tetragonal Bi5SiS4 (I4/m) / rVV10 / theoretical band gap: 0.00 eV
rutile-type ruthenium dioxide / WC / density of states within about 0.2 eV of the Fermi level: 0.587 states/eV per atom
rhombohedral CaS2C2O6F6 (R-3) / G0W0+BSE / binding energy of the lowest direct exciton: 2.949 eV / energy of the lowest bright exciton: 8.183 eV / refractive index at 589 nm with excitons: 1.465
y-yttrium disilicate, +2% biaxial strain in the (001) plane / DFT-r2SCAN / mean electron effective mass: 0.49 electron masses
orthorhombic Au6SnBi (Pmm2) / MS0 / density of states within about 0.2 eV of the Fermi level: 0.325 states/eV per atom
trigonal Zn4S2SeTe (P3m1), +2% uniaxial strain along [0001], other dimensions held / DFT-PBEsol / energy relative to the unstrained cell: 2.974 meV/atom / uniaxial stress, positive in tension: 2.485 GPa
keatite (silica), -4.5% uniaxial strain along [110] / non-SCC DFTB (tight binding) / energy relative to the unstrained cell: 5.162 meV/atom / uniaxial stress, positive in tension: -2.233 GPa
trigonal Nb2Ta3Mo4 (P-3m1) / optB86b-vdW / density of states within about 0.2 eV of the Fermi level: 0.723 states/eV per atom
hexagonal RbFeI3 (P63/mmc), spins up-down-up-down / DFT-HSE06 / largest spin moment on one atom: 3.553 μB
monoclinic OsAg2CuO4 (P2/m) / DFT-PBEsol / volume: 12.5 Å³ per atom
TaMnPd6 (P4/mmm) / MACE-MPA-0 (machine-learned potential) / bulk modulus: 189 GPa
tetragonal CIN (P4/nmm) / rVV10 (remark: without LO-TO splitting) / highest zone-center phonon frequency: 2140 cm⁻¹ [experiment: CIN (R3m): highest zone-centre phonon = 2172 cm⁻¹ (78 K, Raman)]
La2Sc2HfZrPt4 (C222) / rev-vdW-DF2 / density of states within about 0.2 eV of the Fermi level: 0.839 states/eV per atom
trigonal YGaN2 (P-3m1) / DFT-HSE06 / onset of strong absorption (10 per μm): 2.467 eV / reflectance at 589 nm: 27.35 % / refractive index at 589 nm: 3.163 / extinction coefficient at 589 nm: 0.291 / refractive index at 193 nm: 2.548 / extinction coefficient at 193 nm: 1.556
triclinic C26H8I2F14N2O4 (P-1) / HISS+SOC / theoretical band gap: 2.56 eV
monoclinic FeCoMn4 (P21/m), on the lattice of FeCoNi4 / DFT-HSE06 / theoretical band gap: 0.00 eV